Calculated properties

Compound, Symmetry, experiment, Theory, Atomic volume [A^3/atom]
HgFe2As2O10H2, No. 14, -, r2SCAN+U, 11.7
VTa5, No. 65, -, r2SCAN, 17.5
Ti2GeN, P63/mmc, -, r2SCAN, 12.7
GaHo3O6, No. 36, volume 13.25 Å³/atom (diffraction), r2SCAN, 13.0
SiS2, P21/c, SiS2 (I-42d): volume 21.34 Å³/atom (diffraction), rev-vdW-DF2, 22.8
Hf3C2N, No. 71, -, PBEsol, 12.0
BWO, No. 12, volume 14.40 Å³/atom (diffraction), r2SCAN, 13.8
Ga2Sb2Te5, No. 164, -, r2SCAN+rVV10, 29.4